Task: estimate the MACE-MPA-0 (machine-learned potential) result for Hf₃Zr₂Mn (#65).
Answer: formation energy -0.02 eV/atom

Task: estimate the DFT-LDA result for Sn₄Ge₁₁Si (#156).
Answer: density of states within about 0.4 eV of the Fermi level 0.166 states/eV per atom

Q: What does DFT (PBEsol) give for Ba₄Mg₂AsO₅ (#5) (small pair separation) (remark: doubtful)?
A: The net spin moment of the cell is 0.500 μB, the largest spin moment on one atom is 0.146 μB and the interaction energy of the pair (negative for attraction) is -3.462 eV.

Q: What does r²SCAN+SOC give for the (101) W₃RuIr₂ surface (#123) (10.7 Å thick)?
A: The density of states within about 0.2 eV of the Fermi level is 0.818 states/eV per atom.

Q: What does r²SCAN+rVV10+SOC give for Ta₅TiIn₂ (#139)?
A: The density of states within about 0.4 eV of the Fermi level is 0.713 states/eV per atom and the energy of mixing from Ti3In and Ta3In in the P4/mmm structure is 60.16 meV/atom.

Task: estimate the PBEsol+DMFT result for the (100) ErFe₂Si₂ surface (#139) (5.8 Å thick) (remark: 4f levels left out).
Answer: computed band gap 0.00 eV

Q: What does DFT-LDA give for a neutral F interstitial in TiMoS2Se2 (P3m1) (24-atom cell, from the pure elements) (remark: doubtful: it includes the strain energy of another functional's geometry)?
A: The formation energy is -3.10 eV.

Task: estimate the DFT (PBEsol) result for Ir₂O₂F₃ (#15).
Answer: density of states within about 0.4 eV of the Fermi level 0.414 states/eV per atom, shear modulus (Hill average) 54.03 GPa, Young's modulus (Hill average) 144.0 GPa, Poisson's ratio (Hill average) 0.333, longitudinal speed of sound in a polycrystal 4.642 km/s and transverse speed of sound in a polycrystal 2.324 km/s

Task: estimate the r2SCAN meta-GGA result for a zirconium substitutional on hafnium (Zr_Hf) (12-fold site) in Hf₆VAs₂ (#157) (1-in-18 replacement).
Answer: lattice constant a 7.376 Å, lattice constant c 3.677 Å, mean distance from the doped site to its 12 nearest neighbours 3.031 Å and change in volume per atom 0.210 %

Q: What does r2SCAN meta-GGA give for 4H-NbSe2 (P-6m2)?
A: The density of states within about 0.4 eV of the Fermi level is 0.721 states/eV per atom.

Task: estimate the DFT (PBEsol) result for a neutral vacancy on the iron sublattice (VFe) (site 3 of 4) in Fe₇Ni (#166) (32 atoms/cell).
Answer: density of states within about 0.4 eV of the Fermi level 1.072 states/eV per atom, spin polarisation near the Fermi level -5.48 %, net spin moment of the cell 66.02 μB and largest spin moment on one atom 2.526 μB

Task: estimate the DFT (PBEsol) result for a neutral niobium-on-tungsten antisite (NbW) in Nb₂WSi₆ (#21) (36 atoms/cell).
Answer: density of states within about 0.4 eV of the Fermi level 0.321 states/eV per atom

Task: estimate the r²SCAN+D4 result for the (001) surface of K4InBr5 (I4/m) (13.1 Å film).
Answer: surface energy 0.15 J/m2

Q: What does r2SCAN meta-GGA give for Ga substituting for Zn in Cu2ZnAl2 (P2/c) (1 in 6)?
A: The substitution energy is -0.06 eV.

Q: What does r²SCAN+D3(BJ)-ATM+SOC give for the (001) surface of KICl2 (C2/c) (4.3 Å film)?
A: The ionization potential is 6.59 eV.

Q: What does HSE06 hybrid DFT give for Zn₂InSiAs₄ (#42)?
A: The density of states within about 0.4 eV of the Fermi level is 0.335 states/eV per atom.

Q: What does r²SCAN+rVV10 give for MnPdPtO₆ (#149)?
A: The magnetic moment is 0.33 μB/atom.

Q: What does PBEsol+DMFT give for MnFe₃Ni (#160)?
A: The largest lasting moment of a d shell in the paramagnet is 0.881 μB, the largest instantaneous moment of a d shell is 2.181 μB and the mass enhancement of the quasiparticles is 1.971.

Task: estimate the PET-OMat-S (machine-learned potential) result for an aluminum substitutional on tin (AlSn) in SnGe₉ (#119) (1-in-5 replacement).
Answer: substitution energy -0.13 eV

Q: What does r2SCAN meta-GGA give for the (11-20) SrPd₂In surface (#166) (11.5 Å thick)?
A: The density of states within about 0.2 eV of the Fermi level is 0.529 states/eV per atom.

Q: What does r2SCAN meta-GGA give for oP10-iron tetraboride?
A: The volume is 7.1 Å³/atom.
In experiments on it, the volume is 7.28 Å³/atom (diffraction).

Task: estimate the r2SCAN meta-GGA result for the (110) surface of ZrGe (Pnma) (3.4 Å film).
Answer: surface energy 1.58 J/m2

Task: estimate the DFT-LDA result for a neutral Sb vacancy in Ga5As3Sb2 (Cm) (30-atom cell) (remark: doubtful).
Answer: net spin moment of the cell 0.000 μB and largest spin moment on one atom 0.000 μB

Task: estimate the HSE06 hybrid DFT result for Ru₃Co₃Ni₂Al₄ (#10).
Answer: magnetic moment 0.49 μB/atom